Q: What does PBEsol give for SnTiBa$_{2}$O$_{6}$ [P4mm, tetragonal]?
A: The average volume per atom is 13.5 Å³/atom.

Task: estimate the PBE result for TiV2TaO8 [Pm] (on the lattice of TiNb2TaO8).
Answer: average DOS within approximately ±0.4 eV of the Fermi level 0.311 states/eV per atom, spin polarisation near the Fermi level 99.05 % and highest spin magnetic moment among all atomic sites 1.448 μB

Q: What does PBE give for nickeline (NiAs) [P63/mmc]?
A: The average volume per atom is 14.5 Å³/atom.
In the lab, NiAs (P63/mmc) shows a volume of 14.07 Å³/atom (diffraction).

Q: What does PBE give for Fe$_{2}$SSe [P2$_{1}$/m, monoclinic] (ε_[100] = -1%, uniaxial)?
A: The magnetic moment is 0.01 μB/atom.

Task: estimate the PBEsol result for beta-NiZn [Pm-3m].
Answer: ρ 9.003 g cm⁻³, average nearest-neighbour interatomic distance 2.459 Å, a-axis lattice constant 2.839 Å and avg. NN distance at the Zn site (8 neighbors) 2.459 Å
In experiments on it, a = 2.91 Å (CsCl type).

Q: What does PBE give for Sn$_{2}$Ge$_{2}$SeTe$_{3}$ [Cm, monoclinic] (ε_[001] = -3%, uniaxial)?
A: The length of lattice vector b is 4.316 Å, the unit-cell parameter c is 7.526 Å, the ρ is 6.024 g cm⁻³, the average nearest-neighbour interatomic distance is 2.891 Å, the shortest Ge–X distance (X in the first shell) is 2.859 Å and the average lateral strain is 0.754 %.

Q: What does PBE give for B2 AlIr [Pm$\bar{3}$m, cubic]?
A: The average volume per atom is 13.7 Å³/atom.

Q: What does PBE give for Sn3SiC4 [P-43m] (+1.2% biaxial strain in the (001) plane) (remark: without LO-TO splitting)?
A: The highest Γ-point phonon frequency is 658 cm^-1.

Q: What does rSCAN give for Al$_{2}$Ga$_{2}$P$_{3}$As [Pm, monoclinic] (biaxial ε$_{∥}$ = +3.6%, (100) plane)?
A: The electron effective mass is 0.12 m_0.

Q: What does PBEsol give for Sc7AlN8 [C2/m]?
A: The average volume per atom is 10.8 Å³/atom.

Task: estimate the revPBE result for Ni$_{2}$ZnO$_{4}$ [Fd$\bar{3}$m, cubic] (FM ordering).
Answer: calculated band gap 0.00 eV

Q: What does SCAN give for Al$_{4}$Ir$_{2}$Ru$_{2}$Mo [P3m1, trigonal]?
A: The average volume per atom is 16.4 Å³/atom.

Task: estimate the PBE result for Pt$_{2}$SiGe [Pmc2$_{1}$, orthorhombic] (uniaxial strain ∥ [100]: +1.5%, transverse dimensions constant).
Answer: calculated band gap 0.00 eV

Q: What does PBEsol give for WMoSi4 [C2/m] (+1.5% uniaxial strain along [001])?
A: The average volume per atom is 13.5 Å³/atom.

Task: estimate the MACE-MPA-0 (machine-learned potential) result for Al$_{3}$In$_{3}$N$_{2}$P$_{4}$ [P3m1, trigonal].
Answer: formation energy per atom -0.31 eV atom⁻¹

Task: estimate the rSCAN result for hexagonal close-packed ruthenium.
Answer: average DOS within approximately ±0.2 eV of the Fermi level 0.756 states/eV per atom and ⟨v$_{F}$⟩ 7.106 10⁵ m/s